Simulation summary

| Compound | Space group | Functional | Volume per atom [Å³ per atom] | experiment |
|---|---|---|---|---|
| Ta2S4I | P3m1 | r2SCAN+rVV10 | 22 | - |
| rhombohedral thallous iodide | R-3 | r2SCAN+rVV10 | 41 | TlI (Pm-3m): volume = 36.99 Å³/atom (diffraction) |
| hexagonal ordered In0.4Al0.6F3 | P-6m2 | r2SCAN | 18 | - |
| rhombohedral lithium metaarsenate | R3c | r2SCANh | 8 | LiAsO3 (R-3): volume = 9.48 Å³/atom (diffraction) |
| monoclinic GaP2H3 | Cc | r2SCAN | 16 | - |
| cubic rubidium tin trichloride | P213 | r2SCAN | 38 | - |
| cubic intermetallic LiTiRuGa | F-43m | r2SCAN | 14 | - |
| Zn2MnPI3 | Pmm2 | r2SCAN | 31 | - |
| Ag2Ga3Cl13 | Cm | r2SCAN+rVV10 | 27 | - |
| tetragonal intermetallic Y5Cd4 | I4/mmm | r2SCAN | 27 | - |
| ZnAl2S4 | P-42c | r2SCAN | 21 | ZnAl2S4 (Fd-3m): volume = 17.88 Å³/atom (diffraction) |
| monoclinic Ca2CoSiO6 | P21/c | r2SCAN+U | 10 | - |
| hexagonal intermetallic CrBe2 | P63/mmc | PBE | 9 | - |
| monoclinic Na2Tl4(CO3)3 | Cm | r2SCAN | 19 | - |
| HAsOBr2 | P-1 | rev-vdW-DF2 | 24 | - |
| orthorhombic La4NiSb4 (lanthanum nickel antimonide) | Immm | r2SCAN | 32 | - |
| tetragonal chromium tantalate | I41md | PBE | 11 | - |
| orthorhombic BeTiN2 (beryllium titanium nitride) | Pna21 | PBE | 10 | - |
| tetragonal intermetallic Hf3Co | I-42m | r2SCAN | 19 | - |
| Ce2NiAs2 | P63/mmc | r2SCAN | 23 | - |
| NiMnF6 | R-3 | PBE+U | 13 | - |
| Na2MgSe2 | Pbcn | r2SCAN | 26 | - |
| tetragonal Fe3GeN | I4/mcm | r2SCAN | 11 | - |
| cubic cesium hexachlorotantalate(V) | F-43m | r2SCAN+rVV10 | 32 | - |